Compound; Space group; System; Theory; Remark; Result; experiment
Sc2AgGa2(010) surface; C2/m; 8.5 Å thick; MACE-MPA-0 (machine-learned potential); -; surface energy γ 1.24 J/m^2; -
Mg3HgS4; Cmmm; -; r2SCAN; -; "a-axis length 7.489 Å; b 10.63 Å; unit cell dimension c 3.751 Å"; -
Hf3CrAl3Ge2; P31m; neutral interstitial Hf (Hf(i)), 27 atoms per supercell, pure elements as reference; SCAN+rVV10; doubtful: it includes the strain energy of another functional's geometry; defect formation enthalpy ΔHf 3.86 eV; -
TiRh2Co; C2/m; -; BLYP; -; net magnetic moment μ 0.00 μB/atom; -
Fe8Sn(001) surface; I4/mmm; 3.6 Å thick; PBEsol; -; "average DOS within approximately ±0.2 eV of the Fermi level 1.030 states/eV per atom; spin polarization P close to the Fermi level -66.36 %; largest local magnetic moment (spin contribution) 2.789 μB"; -
WRh3Al2; -; (101) slab, film thickness ca. 11 Å, Miller indices {301} in the underlying tetragonal lattice, Co substitution at the outermost Al positions; PBEsol; -; work function 4.42 eV; -
orthorhombic GeS; -; two-dimensional structure, 2-layer; PBE0@PBE; -; theoretical band gap 2.67 eV; GeS (Pnma): band gap 1.6 eV (nanostructure, 60 layers, absorption edge)
VAl12; Im-3; neutral interstitial Al (Al(i)), 52-atom simulation cell; LDA; -; average DOS within approximately ±0.4 eV of the Fermi level 0.469 states/eV per atom; -
Sr2ScBiO6; P2_1/c; -; PBEsol; -; formation energy -2.53 eV/atom; -
Ag2In2GeO6; C2/m; -; r2SCAN; -; mean atomic volume 14.6 Å3/atom; -
Nb3W5; Im-3m; neutral C at an interstitial site (C(i)), 32-atom simulation cell; HSEsol; -; average DOS within approximately ±0.4 eV of the Fermi level 0.386 states/eV per atom; -
TiNiSi2; -; (100) slab, thickness t ≈ 11 Å (ordered-cell indices), Hf substitution at the outermost Ti sites; PBEsol; -; work function 4.30 eV; -
Na2HOBr(010) surface; P2_1/m; 7.4 Å thick; HLE16; -; electron affinity χ 1.71 eV; -
Ta5Nb2C7; R-3m; -; TM; doubtful: it includes the strain energy of another functional's geometry; formation energy -0.70 eV/atom; -
W2Au10ZnPd3; Amm2; -; MACE-MPA-0 (machine-learned potential); -; bulk modulus 142 GPa; -
BaAu2GaGe; Cmme; Sn-for-Ga substitution (Sn(Ga)), substitution level 1/6; PET-OMAD-S (machine-learned potential); -; energy of substitution -0.03 eV; -